compound & space group & system & theory & remark & result & measured \\
\hline
HfSn2SiO8 & Cmmm & +3% biaxial strain in the (001) plane, other dimensions held & GGA-PBEsol & - & conduction-band effective mass 0.27 m_e & - \\
tetragonal TaW & I4₁/amd & - & GGA-PBE & - & volume 17.1 A^3/atom & - \\
rhombohedral Mo₄RuCo & R3̄m & external pressure of 3 GPa & DFT-LDA & - & volume 15.5 A^3/atom & - \\
tetragonal WReO₆ & P4/mmm & +3.6% [001]/[100] shear strain & GGA-PBE & - & DOS within ~0.2 eV of E_F 0.172 states/eV per atom; elastic strain energy 3.717 meV atom⁻¹; τ_shear 2.388 GPa & - \\
trigonal InAl₅As₆ & P3m1 & +1.2% [11̄00]/[112̄0] shear strain & GGA-PBEsol & - & wavenumber of the lowest-lying optical phonon at the Brillouin zone centre (negative if imaginary) 34.70 cm-1 & - \\
TiS2 & - & sheet & GGA-PBE & - & avg. NN distance r_NN 2.429 Å; geometric thickness (center to center of the outermost atoms) 2.846 Å; a 3.409 Å; mean distance between the titanium site and the 6 closest atoms 2.429 Å & - \\
orthorhombic CuF₂ & Pbca & - & rVV10 & not the ground state & highest Γ-point phonon frequency of the simulation cell 482.3 cm-1; maximum local spin moment 0.727 μB & CuF2 (P21/c): ordered moment 0.75 μB (for Cu, at 1.9 K, by neutron diffraction, on a powder) \\
orthorhombic ordered Cd₀.₄Zn₀.₆O & Imm2 & - & SevenNet-l3i5 (machine-learned potential) & - & E_form -1.24 eV atom⁻¹ & - \\
MnFeP₂Te₆ & - & 2D sheet & GGA-PBEsol & doubtful & spin polarization near E_F 36.00 % & - \\
trigonal Au₃Pd₂Cu₂Al₂ & P3m1 & uniaxial strain ∥ [0001]: +1.5% & GGA-PBEsol & doubtful & longest Au–neighbour distance in the first coordination sphere 3.145 Å & - \\
cubic Ru₂P & Fm3̄m & - & optB86b-vdW & - & E_form -0.25 eV atom⁻¹ & - \\
GeTe & - & 2D sheet & r²SCAN & - & electron affinity (EA) 3.40 eV & - \\
rhombohedral ordered Mg₀.₅Cd₀.₅S & R3̄m & under biaxial strain of +1.5% in the (0001) plane, other dimensions fixed & GGA-PBE & - & orientationally averaged effective hole mass (harmonic average) 0.710 m_e; elastic strain energy 4.123 meV atom⁻¹; ⟨σ_∥⟩ (tension positive) 2.441 GPa & - \\
trigonal ordered AlAs₀.₅Sb₀.₅ & P3m1 & - & PET-OMat-S+D3(BJ) (machine-learned potential) & - & volume 25.9 A^3/atom & - \\
hexagonal Mg₂LaTe₃F & P6̄m2 & (0001)-plane biaxial strain: +0.8% & GGA-PBEsol & - & wavenumber of the lowest-lying optical phonon at the Brillouin zone centre (negative if imaginary) 64.41 cm-1; mean high-frequency relative permittivity 8.682 & - \\
Ge₂P₂Te & - & 2D sheet & DFT-LDA & - & calculated band gap 0.00 eV & - \\
trigonal SrMg₂SnH₈ & P3̄m1 & - & DFT-LDA & - & orientationally averaged effective hole mass (harmonic average) 0.555 m_e & - \\
trigonal Hf₂ZrCN₂ & P3̄m1 & - & DFT-LDA & - & calculated band gap 0.00 eV & - \\
hexagonal YSi₂ & - & - & GGA-PBEsol & - & crystallographic density D_x 4.315 g/cm³; avg. NN distance r_NN 2.584 Å; a 4.072 Å; c-axis lattice parameter 3.887 Å; mean distance between the yttrium site and the 12 closest atoms 3.050 Å & density 4.265 g/cm³ (hexagonal, X-ray), a = 3.85, c = 4.14 Å (AlB2 type) \\
CdSnPAs & R3m & - & PBE+D3(BJ) & doubtful: differences from other cells or methods may come from unequal k-meshes, smearings or other settings & wavenumber of the lowest-lying optical phonon at the Brillouin zone centre (negative if imaginary) 45.29 cm-1 & - \\
orthorhombic Hf₂MoRu₃Si₃ & Amm2 & - & PET-OMAD-S (machine-learned potential) & - & B_0 214 GPa & - \\
Pb2MnN2 & I4/mmm & - & rev-vdW-DF2 & - & E_form 0.51 eV atom⁻¹ & - \\
Al3PAsSb & P3m1 & +2.25% shear strain between [0001] and [11-20] & PBE0@PBE & - & calculated band gap 1.72 eV & - \\
trigonal ordered Mg₀.₇₅Zn₀.₂₅S & P3m1 & - & DFT-LDA & without LO-TO splitting & highest optical phonon frequency at Γ 410 cm-1 & - \\
monoclinic GeSi₂O₆ & C2 & (100)-plane biaxial strain: +0.5% & SevenNet-0+D3(BJ) (machine-learned potential) & - & elastic strain energy 0.179 meV atom⁻¹; ⟨σ_∥⟩ (tension positive) 0.413 GPa & - \\
trigonal ordered Sc₀.₂₅In₀.₇₅N & P3m1 & (0001)-plane biaxial strain: -1.6% & GGA-PBEsol & - & relative change in the (0001) interplanar spacing 1.554 % & - \\
scheelite ZrGeO₄ & - & +2.25% [001] uniaxial strain, lateral dimensions fixed & GGA-PBEsol & - & elastic strain energy 4.504 meV atom⁻¹; uniaxial stress (tension positive) 6.518 GPa & - \\
bayerite (H₃AlO₃) & - & under biaxial strain of -3% in the (100) plane, other dimensions fixed & PBE+D3 & - & conduction-band effective mass 0.43 m_e & - \\
tetragonal HfSi₅N₈ & I4̄ & - & r²SCAN & doubtful: it includes the strain energy of another functional's geometry & E_form -1.15 eV atom⁻¹ & - \\
orthorhombic Ti₂MoN₃ & Immm & - & GGA-PBE & - & DOS within ~0.2 eV of E_F 0.474 states/eV per atom & - \\
tetragonal AgBO₂ & I4̄2d & - & PBE+D3(BJ) & - & calculated band gap 1.25 eV & - \\
GeSiO4 & Cmmm & +1.2% uniaxial strain along [001] & SCAN & - & calculated minimum vertical band gap 3.587 eV & - \\